DFT results

[DFT-PBE] CuIn (P4/mmm, #123): a-axis lattice constant = 3.122 angstrom, unit-cell edge length c = 3.662 angstrom, ρ_calc = 8.296 g/cc, avg. NN distance r_NN = 2.868 angstrom
[DFT (LDA)] SrRuO3 (I4/mcm), +2.4% uniaxial strain along [110]: a-axis lattice constant = 5.524 angstrom, unit-cell edge length c = 7.650 angstrom, ρ_calc = 6.737 g/cc, avg. NN distance r_NN = 2.055 angstrom, minimum distance from O to its nearest neighbors = 1.912 angstrom, longest O bond length in the first coordination shell = 2.007 angstrom [lab value: unstrained SrRuO3 (orthorhombic, Pnma): density = 6.484 g/cm³]
[DFT-PBE] TbMn2Ir2B4 (P42): a-axis lattice constant = 7.302 angstrom, unit-cell edge length c = 3.942 angstrom
[DFT-PBE] wurtzite GaAs (P63mc, #186): a-axis lattice constant = 4.053 angstrom, unit-cell edge length c = 6.679 angstrom, ρ_calc = 5.055 g/cc, avg. NN distance r_NN = 2.487 angstrom [lab value: a = 3.989, c = 6.564 Å (powder); GaAs (cubic, F-43m): density = 5.3 g/cm³ (single crystal)]
[DFT-PBEsol] ordered In0.5Ga1.5O3 (Cm, #8), at 6 GPa (remark: doubtful): a-axis lattice constant = 11.13 angstrom, longest Ga bond length in the first coordination shell = 2.075 angstrom, volume change = -9.429 %
[DFT (LDA)] hexagonal CuSe, under biaxial strain of -1.2% in the (0001) plane: a-axis lattice constant = 3.870 angstrom, unit-cell edge length c = 17.11 angstrom, ρ_calc = 6.400 g/cc, avg. NN distance r_NN = 2.301 angstrom, minimum distance from Se to its nearest neighbors = 2.234 angstrom, longest Se bond length in the first coordination shell = 2.408 angstrom [lab value: unstrained CuSe (P63/mmc): density = 5.99 g/cm³ (298 K); unstrained CuSe (klockmannite (covellite type), P63/mmc): a = 3.939, c = 17.25 Å]
[DFT-PBEsol] Mg4Zn4S5Se3 (R3m), -3% biaxial strain in the (0001) plane: a-axis lattice constant = 3.834 angstrom, unit-cell edge length c = 79.91 angstrom, ρ_calc = 3.701 g/cc, avg. NN distance r_NN = 2.371 angstrom, minimum distance from S to its nearest neighbors = 2.302 angstrom, longest S bond length in the first coordination shell = 2.443 angstrom
[DFT-PBEsol] ordered Hf0.5Zr0.5SiO4 (I-4m2, #119), under biaxial strain of +3% in the (001) plane: a-axis lattice constant = 6.805 angstrom, unit-cell edge length c = 5.887 angstrom, ρ_calc = 5.529 g/cc, avg. NN distance r_NN = 1.740 angstrom, minimum distance from Zr to its nearest neighbors = 2.199 angstrom, longest Zr bond length in the first coordination shell = 2.236 angstrom
[PBE+U] Ba2CoAlF9 (P21, #4): a-axis lattice constant = 5.709 angstrom, b lattice parameter = 7.426 angstrom, unit-cell edge length c = 9.001 angstrom, conventional unit-cell parameter β = 91.00 degrees
[DFT-PBE] PbB2GeO6 (R-3, #148), under biaxial strain of -1.5% in the (0001) plane: a-axis lattice constant = 4.773 angstrom, unit-cell edge length c = 17.18 angstrom, ρ_calc = 5.842 g/cc, avg. NN distance r_NN = 1.554 angstrom, minimum distance from B to its nearest neighbors = 1.382 angstrom, longest B bond length in the first coordination shell = 1.382 angstrom
[DFT-PBEsol] ordered In0.5Ga0.5As0.5Sb0.5 (R3m, #160), uniaxial strain ε = -0.75% along [11-20]: a-axis lattice constant = 4.316 angstrom, unit-cell edge length c = 21.14 angstrom, ρ_calc = 5.599 g/cc, avg. NN distance r_NN = 2.544 angstrom, minimum distance from Sb to its nearest neighbors = 2.638 angstrom, longest Sb bond length in the first coordination shell = 2.821 angstrom
[PBE+D3(BJ)] InBNSb (Cm): a-axis lattice constant = 4.433 angstrom, b lattice parameter = 5.804 angstrom, unit-cell edge length c = 5.996 angstrom, ρ_calc = 5.972 g/cc, avg. NN distance r_NN = 1.791 angstrom, conventional unit-cell parameter β = 109.6 degrees
[DFT-PBEsol] MnAu2 (I4/mmm, #139): a-axis lattice constant = 3.333 angstrom, unit-cell edge length c = 8.630 angstrom, ρ_calc = 15.55 g/cc, avg. NN distance r_NN = 2.735 angstrom [lab value: a = 3.37, c = 8.78 Å (MoSi2 type), density = 15.33 g/cm³ (body-centred tetragonal, powder, Debye-Scherrer X-ray diffraction)]
[DFT-PBE] TiVNi2Al (P42/mnm, #136): a-axis lattice constant = 6.566 angstrom, unit-cell edge length c = 6.202 angstrom
[DFT (LDA)] MgZn2S3 (P3m1, #156), under biaxial strain of +1% in the (0001) plane: a-axis lattice constant = 3.838 angstrom, unit-cell edge length c = 9.305 angstrom, ρ_calc = 3.515 g/cc, avg. NN distance r_NN = 2.313 angstrom, minimum distance from Zn to its nearest neighbors = 2.291 angstrom, longest Zn bond length in the first coordination shell = 2.329 angstrom
[PBE+D3(BJ)] HfSeTe (P3m1), +1% uniaxial strain along [11-20]: a-axis lattice constant = 3.788 angstrom, unit-cell edge length c = 19.11 angstrom, ρ_calc = 8.032 g/cc, avg. NN distance r_NN = 2.755 angstrom, minimum distance from Hf to its nearest neighbors = 2.657 angstrom, longest Hf bond length in the first coordination shell = 2.882 angstrom
[DFT-PBEsol] NbW2Mo2 (Fmm2, #42), under biaxial strain of +0.75% in the (001) plane: a-axis lattice constant = 3.186 angstrom, b lattice parameter = 4.510 angstrom, unit-cell edge length c = 22.26 angstrom, ρ_calc = 13.55 g/cc, avg. NN distance r_NN = 2.716 angstrom, minimum distance from W to its nearest neighbors = 2.701 angstrom
[rev-vdW-DF2] InBNP (P3m1, #156): a-axis lattice constant = 2.923 angstrom, unit-cell edge length c = 14.94 angstrom, ρ_calc = 5.126 g/cc, avg. NN distance r_NN = 2.083 angstrom
[r2SCAN+rVV10] GeSb2Te4 (R3m, #160): a-axis lattice constant = 4.247 angstrom, unit-cell edge length c = 42.01 angstrom, ρ_calc = 6.273 g/cc, avg. NN distance r_NN = 2.970 angstrom [lab value: GeSb2Te4 (stable, layered, R-3m): density = 6.467 g/cm³ (calculated from lattice parameters)]
[DFT-PBEsol] MnFe2 (Cmme, #67), under biaxial strain of +0.8% in the (100) plane: a-axis lattice constant = 2.744 angstrom, b lattice parameter = 3.952 angstrom, unit-cell edge length c = 11.96 angstrom, ρ_calc = 8.531 g/cc, avg. NN distance r_NN = 2.394 angstrom, minimum distance from Fe to its nearest neighbors = 2.406 angstrom
[DFT (LDA)] ordered Si0.5Ge0.25Sn0.25 (P3m1, #156), uniaxial strain ε = +1.5% along [11-20]: a-axis lattice constant = 4.034 angstrom, unit-cell edge length c = 13.31 angstrom, ρ_calc = 4.338 g/cc, avg. NN distance r_NN = 2.426 angstrom, minimum distance from Ge to its nearest neighbors = 2.371 angstrom, longest Ge bond length in the first coordination shell = 2.630 angstrom
[DFT-PBE] ordered In0.75Ga0.25Se0.75S0.25, two-dimensional structure: a-axis lattice constant = 3.962 angstrom, b lattice parameter = 6.873 angstrom, avg. NN distance r_NN = 2.563 angstrom, thickness excluding van der Waals radii = 5.302 angstrom, minimum distance from Ga to its nearest neighbors = 2.501 angstrom, longest Ga bond length in the first coordination shell = 2.668 angstrom
[DFT-PBEsol] Fe2Co6NiSi3 (I4/mmm, #139): a-axis lattice constant = 3.921 angstrom, unit-cell edge length c = 16.45 angstrom, ρ_calc = 7.985 g/cc, avg. NN distance r_NN = 2.377 angstrom, minimum distance from Co to its nearest neighbors = 2.361 angstrom, longest Co bond length in the first coordination shell = 2.773 angstrom
[PBE+D3(BJ)] 2H-WSe2 (P63/mmc, #194), uniaxial strain ε = -3.6% along [0001]: a-axis lattice constant = 3.290 angstrom, unit-cell edge length c = 12.33 angstrom, ρ_calc = 9.823 g/cc, avg. NN distance r_NN = 2.532 angstrom, minimum distance from Se to its nearest neighbors = 2.532 angstrom, longest Se bond length in the first coordination shell = 2.532 angstrom [lab value: unstrained WSe2 (2H, P63/mmc): a = 3.282, c = 12.937 Å; unstrained WSe2 (hexagonal, P63/mmc): density = 9 g/cm³]